First-principles data

r2SCAN50 run on Bi2TeO6 (Cmce) finished: theoretical VBM–CBM gap = 5.7 eV
DFT-r2SCAN run on Ti4RuAu (P4/mmm), under uniaxial strain of +3.6% in the [001] direction, other dimensions fixed finished: mean NN distance = 2.769 Å, d_min(Ru–first shell) = 2.661 Å, longest Ru–neighbour distance in the first coordination sphere = 2.661 Å
DFT-PBEsol run on Mn2CoIn (F-43m), biaxially strained by +3.6% in the (001) plane (remark: doubtful) finished: density = 8.628 g/cm3, mean NN distance = 2.611 Å, d_min(Mn–first shell) = 2.611 Å, longest Mn–neighbour distance in the first coordination sphere = 2.611 Å, lattice strain Δd/d0 of the (001) planes = -4.048 %
DFT-r2SCAN run on TaCu3 (Fm-3m) finished: V/N = 13 Å³ per atom
AM05 run on B2Al2NP3 (P3m1), uniaxially strained by +0.5% along [11-20] finished: DOS near EF (about ±0.2 eV) = 0.079 states/eV per atom
DFT-HSE06 run on Mn3Sn (Fm-3m), uniaxially strained by -4.5% along [001] (remark: not the ground state; doubtful) finished: E_strained − E_unstrained = -0.792 meV per atom, uniaxial stress (tension positive) = -0.127 GPa
rev-vdW-DF2 run on Zr5Au3 (P4/mmm) finished: ΔEf = -0.5 eV atom⁻¹
DFT-HSE06 run on CuSn (I4/mmm) finished: theoretical VBM–CBM gap = 0.0 eV
DFT-r2SCAN run on Pd5Ge (Cmme) finished: DOS near EF (about ±0.4 eV) = 0.740 states/eV per atom
PET-OMat-S (machine-learned potential) run on Sc7Pd2Te2 (Imm2) finished: bulk elastic modulus = 74 GPa
DD-PBE0 run on C10H6O6 (C2/c), under 6 GPa finished: theoretical direct band gap = 3.755 eV
DFT-r2SCAN run on AgInTeS (I2_12_12_1) finished: unit-cell parameter a = 6.082 Å, b-axis length = 6.323 Å, unit cell dimension c = 12.03 Å, density = 5.487 g/cm3, mean NN distance = 2.600 Å
TM run on alpha-GeSe (Pnma), -0.75% uniaxial strain along [010] finished: directionally averaged hole effective mass (harmonic mean) = 1.064 m0
SevenNet-l3i5 (machine-learned potential) run on SrLaAg2Si2 (Pmma) (remark: doubtful: it relaxed to a cell whose proportions differ from the given one's by over 8%) finished: lowest optical phonon frequency at Γ (imaginary shown as negative) = 30.17 cm^-1
DFT-r2SCAN run on MnCo2Al (Fm-3m), -0.8% biaxial strain in the (110) plane finished: net magnetic moment μ = 1.0 μB/atom [experiment: unstrained MnCo2Al (Fm-3m): saturation moment per atom = 0.99 μB (polycrystal, 5 K, SQUID magnetometry)]
DFT-HSE06 run on K2SiAsP (Ima2), under uniaxial strain of -2.4% in the [001] direction, other dimensions fixed finished: mean NN distance = 2.722 Å, d_min(As–first shell) = 2.368 Å, longest As–neighbour distance in the first coordination sphere = 2.368 Å
DFT-HSE06 run on NaLiRaSnSe4 (I-4), biaxially strained by -2.4% in the (001) plane finished: V/N = 29 Å³ per atom
optPBE-vdW run on KZn4As3 (P4/mmm) finished: V/N = 23 Å³ per atom
vdW-DF-C09 run on NbWSi3C5 (P3m1) finished: DOS near EF (about ±0.2 eV) = 0.318 states/eV per atom
DFT-PBEsol run on RbLiPtF6 (P-31m) finished: frequency of the highest optical mode at Γ in the computed cell = 460.6 cm^-1, relative energy vs. P312 ordering = 555.9 meV per atom
BEEF-vdW run on ScPdGa (P-62m) finished: DOS near EF (about ±0.2 eV) = 0.645 states/eV per atom
HISS run on Ti3V2N4 (C2/m), under 16 GPa finished: theoretical VBM–CBM gap = 0.0 eV
DFT-r2SCAN run on TiCuAl2 (P4/mmm) finished: density = 4.754 g/cm3, mean NN distance = 2.627 Å, unit-cell parameter a = 2.859 Å, unit cell dimension c = 7.069 Å, mean distance between the copper site and the 12 closest atoms = 2.663 Å
r2SCAN+D4 run on Mg4CdZnS6 (P2/m) finished: theoretical VBM–CBM gap = 2.0 eV
MACE-MPA-0 (machine-learned potential) run on Ta3NbW2Ag2 (Pmm2) (remark: doubtful: it relaxed to a cell whose proportions differ from the given one's by over 8%) finished: V/N = 18 Å³ per atom
DFT-HSE06 run on CaLaY2Te4 (P2/m), under uniaxial strain of +1.6% in the [001] direction, other dimensions fixed finished: DOS near EF (about ±0.2 eV) = 0.455 states/eV per atom
MACE-MPA-0 (machine-learned potential) run on Mn3Si (Fm-3m) finished: V/N = 11 Å³ per atom [experiment: volume = 11.67 Å³/atom (diffraction)]
rVV10 run on WMo2TiSe8 (P3m1), uniaxially strained by +3.6% along [11-20] finished: DOS near EF (about ±0.4 eV) = 0.199 states/eV per atom, E_strained − E_unstrained = 10.69 meV per atom, uniaxial stress (tension positive) = 4.242 GPa
DFT-r2SCAN run on SrCa4Ag5 (P4/mmm), biaxially strained by +0.5% in the (001) plane finished: unit-cell parameter a = 3.770 Å, unit cell dimension c = 18.39 Å, density = 5.002 g/cm3, mean NN distance = 3.211 Å, d_min(Sr–first shell) = 3.394 Å, longest Sr–neighbour distance in the first coordination sphere = 3.805 Å
HSE12s run on In2AsSb (Pmc2_1) finished: theoretical VBM–CBM gap = 0.2 eV [experiment: InAs0.50Sb0.50 (alloy, zinc blende, F-43m): band gap = 0.11 eV (film, 5 K, magneto-infrared transmission)]
DFT-PBEsol run on MgZnSn2As4 (Fmm2) finished: relative energy vs. I-4 ordering = 7.262 meV per atom
r2SCAN+rVV10 run on PtW2Te3Se3 (R3) finished: V/N = 24 Å³ per atom